Calculated properties

With RPA@r2SCAN, we obtain for Hf3TaC (Pm-3m, cubic) an E_form of -0.2 eV atom⁻¹.
With GGA-PBEsol, we obtain for In3SnPb2Sb3 (R3) an electronic DOS in a window of about ±0.4 eV centered on the Fermi energy of 0.406 states/eV per atom, a G_VRH of 18.11 GPa, a Hill Young's modulus EH of 47.42 GPa, a highest Γ-point phonon frequency of the simulation cell of 131.7 1/cm, an energy relative to the composition-weighted average of InSnSb and InPbSb in their P3m1 forms of 2.191 meV per atom and a Poisson's ratio (Hill) of 0.309.
With GLLB-SC, we obtain for rocksaline MgMoN2 (pressure: 3 GPa) a calculated smallest direct gap of 2.025 eV.
Calculations on SrScInSnO6 (R3, rhombohedral) with HSE yield an atomic volume of 13 A^3/atom.
Calculations on Ba2ScNaO4 (P4/mmm) with GGA-PBEsol yield a lowest optical phonon frequency at Γ (imaginary shown as negative) of 66.99 1/cm.
With PET-OMAD-S (machine-learned potential), we obtain for AgAlO2 (P6_3/mmc, hexagonal) (uniaxial strain ∥ [0001]: +3%, transverse dimensions constant) a strain energy of 13.34 meV per atom and a uniaxial normal stress (compression negative) of 12.43 GPa.
With LDA, we obtain for Cs5CuSbAs (R3m) an E_form of -0.4 eV atom⁻¹.
With GGA-PBEsol, we obtain for RbCdYBr6 (P312, trigonal) a G_VRH of 4.58 GPa, a Hill Young's modulus EH of 12.21 GPa, an elastic constant C11 of 26.12 GPa, an elastic constant C12 of 13.62 GPa and an elastic constant C13 of 9.39 GPa.
With GGA-PBEsol, we obtain for NiIr3Co4 (C222, orthorhombic) a lowest optical phonon frequency at Γ (imaginary shown as negative) of 98.45 1/cm.
Calculations on RhPt2Mg3 (P4/mmm, tetragonal) with HSE yield an atomic volume of 15 A^3/atom.
Calculations on hcp Cd (P63/mmc) (at 3 GPa) with r2SCAN+SOC yield an atomic volume of 21 A^3/atom. Experiment gives Cd (P63/mmc) at ambient pressure a volume of 21.59 Å³/atom (diffraction).
With r²SCAN, we obtain for Ba2AgAs (Fm-3m, cubic) a cell parameter a of 8.031 angstrom, a crystal density of 5.866 g/cm³ and a mean nearest-neighbour distance of 3.478 angstrom.
With PET-OMAD-S (machine-learned potential), we obtain for MgBeGe2P4 (I-4) (remark: without LO-TO splitting) an ω_max(Γ) of 538 1/cm.
With PET-MAD-S 1.6+D3(BJ) (machine-learned potential), we obtain for MgHgZn2S4 (R3m, rhombohedral) ((0001) biaxial strain, ε = -2.4%) an atomic volume of 21 A^3/atom.
Calculations on AlSiS (R-3m) (at 1 GPa) with r2SCAN+D3(BJ) (remark: without LO-TO splitting) yield an ω_max(Γ) of 536 1/cm.
Calculations on Mg2Sn2Se3Te (Cm, monoclinic) with PET-OMat-S (machine-learned potential) yield an atomic volume of 26 A^3/atom.
Calculations on LaHg3Al (I4mm, tetragonal) (+1% biaxial strain in (001), no Poisson relaxation) with HSE yield a calculated energy band gap of 0.0 eV.
With LDA, we obtain for GaAl4N5 (I-4, tetragonal) an atomic volume of 10 A^3/atom.
Calculations on In2Al3As3P2 (Imm2, orthorhombic) with SevenNet-0 (machine-learned potential) yield a bulk modulus B0 of 65 GPa.
With LDA, we obtain for Ag2Te2S (C2/m, monoclinic) an electronic DOS in a window of about ±0.2 eV centered on the Fermi energy of 0.437 states/eV per atom.
With HSE, we obtain for InB4N5 (I-4m2, tetragonal) a calculated smallest direct gap of 2.965 eV.
Calculations on K2NiF4-type Ca2SiO4 with WC (remark: doubtful: it includes the strain energy of another functional's geometry) yield an E_form of -3.0 eV atom⁻¹. Experimentally, Ca2SiO4 (β (larnite), P21/c) has a formation enthalpy of -2255 kJ/mol (298.15 K).
Calculations on cubic Laves phase NbCr2 (+1.6% [001] uniaxial strain) with LAK yield an atomic volume of 14 A^3/atom. Experiment gives unstrained NbCr2 (Fd-3m) a volume of 14.13 Å³/atom (diffraction).
With r²SCAN, we obtain for BaCu3O4 (Cmmm, orthorhombic) (+3% biaxial strain in (010), no Poisson relaxation) a mean nearest-neighbour distance of 2.056 angstrom, a shortest Ba–X distance (X in the first shell) of 2.880 angstrom and a maximum first-shell bond length around barium of 2.880 angstrom.